Q: What does bond-order (force field) give for wurtzite GaAs (P63mc) (+1.5% uniaxial strain along [0001], other dimensions held) (remark: without LO-TO splitting)?
A: The top optical phonon is 304 cm-1.
In the lab, GaAs (P63mc) shows a highest zone-centre phonon of 267 cm⁻¹ (nanostructure, Raman scattering at room temperature).

Q: What does GGA-PBE give for Al4PAs3 (I-42m)?
A: The transverse speed of sound in a polycrystal is 3.544 km/s and the elastic Debye temperature is 413.2 K.

Task: estimate the GFN1-xTB (tight binding) result for α-silicon nitride (P31c) (-3% biaxial strain parallel to (0001)).
Answer: calculated band gap 5.24 eV
Measurements on unstrained Si3N4 (P31c) find an optical gap of 5.6 eV (powder, diffuse reflectance edge).

Q: What does GGA-PBEsol give for PdCo3 (Cmmm)?
A: The energy of formation is 0.10 eV/atom.

Task: estimate the Vashishta (force field) result for high cristobalite (silicon dioxide) (under uniaxial strain of +2.4% in the [111] direction).
Answer: volume 17.5 Å³/atom
When unstrained SiO2 (Fd-3m) is measured, the volume is 15.04 Å³/atom (diffraction).

Q: What does MACE-MPA-0 (machine-learned potential) give for WMoO6 (P4mm)?
A: The volume is 14.6 Å³/atom.

Q: What does GGA-PBEsol give for TiVO4 (P21/c)?
A: The lattice constant a is 5.399 Å, the lattice constant b is 4.564 Å, the lattice constant c is 5.395 Å, the density is 4.503 g/cm³, the mean distance to the nearest neighbour is 1.905 Å and the β of the conventional cell is 115.4 °.

Q: What does SevenNet-l3i5 (machine-learned potential) give for Fe5B2Si (I4/mcm)?
A: The energy of formation is -0.43 eV/atom.